Computed values

| crystal | space group | system | method | result | lab value |
|---|---|---|---|---|---|
| Pb2 S3 Te1 Zn2 | Amm2 | using the Pb2Cd2S3Te cell parameters | HSE12 | computed minimum direct energy gap 2.212 eV | - |
| SeOCl2 | P21/m | at 2 GPa | rev-vdW-DF2 | computed minimum direct energy gap 2.636 eV | - |
| Ba1 Cu4 Se3 | Cmcm | biaxially strained by +3% in the (100) plane, cell otherwise fixed | DFT-HSE06 | computed minimum direct energy gap 0.795 eV | - |
| ordered Ga0.375Al0.625As | Cm | [001] axis strained uniaxially by +1.5% | HSE06@PBE | computed minimum direct energy gap 1.708 eV | - |
| Zn4PbGeO8 | C2/m | - | DFT (LDA) | computed minimum direct energy gap 0.582 eV | - |
| C8H6BrN3O2 | P-1 | under an applied pressure of 2 GPa | r²SCAN+D3(BJ) | computed minimum direct energy gap 3.070 eV | - |
| Sb2O3 | P-421c | - | DD-r²SCANH | computed minimum direct energy gap 3.946 eV | Sb2O3 (orthorhombic, Pccn): optical gap 3.3 eV |
| Mg2 N3 P1 | Cmc2_1 | [010] axis strained uniaxially by -2.4% | DFT-HSE06 | computed minimum direct energy gap 5.872 eV; strain energy 4.392 meV atom⁻¹; axial stress under uniaxial loading (tensile positive) -5.340 GPa | - |
| La2Pt2O7 | Fd-3m | - | DFT-HSE06 | computed minimum direct energy gap 2.951 eV | - |
| monoclinic MgWO4 | - | -0.5% equibiaxial strain in (001) | DFT (LDA) | computed minimum direct energy gap 3.474 eV | unstrained MgWO4 (P2/c): band gap 4.95 eV (77 K, excitation threshold of thermally stimulated luminescence) |
| Mg2Zn2S3Se | P3m1 | - | HSE03 | computed minimum direct energy gap 2.814 eV | - |
| Ba2 S2 Te2 Zr1 | I4/mmm | [001] axis strained uniaxially by +1.5% | DFT-HSE06 | computed minimum direct energy gap 0.631 eV; strain energy 1.248 meV atom⁻¹; axial stress under uniaxial loading (tensile positive) 0.957 GPa | - |
| Mg1 S6 Sc2 Si1 | R-3 | - | GW (G0W0@r²SCAN) | computed minimum direct energy gap 2.842 eV | - |
| O12 Pb2 W2 Y2 Zn1 | R-3 | +0.5% equibiaxial strain in (0001) | DFT-HSE06 | computed minimum direct energy gap 3.754 eV | - |
| Ag1 Cd2 Ga1 S4 | Pmn2_1 | -1.5% equibiaxial strain in (001) | GLLB-SC | computed minimum direct energy gap 2.336 eV | unstrained Ag1 Cd2 Ga1 S4 (orthorhombic, Pmn21): optical gap 2.15 eV (300 K) |
| Al5As4Bi | I-4 | - | DD-r²SCANH | computed minimum direct energy gap 2.326 eV | - |
| Mo2S2SeTe | - | sheet | DFT-HSE06 | computed minimum direct energy gap 1.812 eV | - |
| Ca2 O1 S1 | Pmmn | - | mTASK | computed minimum direct energy gap 4.408 eV | - |
| N1 Sb1 Sr2 Zn1 | P2_1/m | - | N12-SX | computed minimum direct energy gap 1.433 eV | - |
| C14H18Au2Cl4N2 | C2/m | - | rVV10 | computed minimum direct energy gap 1.133 eV | - |
| Cl1 La2 N1 O1 | P3m1 | - | DFT-r2SCAN | computed minimum direct energy gap 2.812 eV | - |
| tetragonal BiOBr | P4/nmm | -3% biaxial strain in the (001) plane | HSE06+D3 | computed minimum direct energy gap 4.002 eV; median photon energy of the optical transitions 7.011 eV; strain energy 20.07 meV atom⁻¹; average in-plane stress (σxx + σyy)/2 (tensile > 0) -5.015 GPa | unstrained BiOBr (P4/nmm): smallest direct gap 3.0 eV (293 K, optical absorption) |
| tetragonal MgF2 | - | +1% equibiaxial strain in (110) | GW (G0W0@PBEsol) | computed minimum direct energy gap 11.28 eV | unstrained MgF2 (P42/mnm): band gap 12.0 eV |
| C18H8N4O2 | C2/m | [100] axis strained uniaxially by +2% | HSE06+D3(BJ) | computed minimum direct energy gap 2.833 eV | - |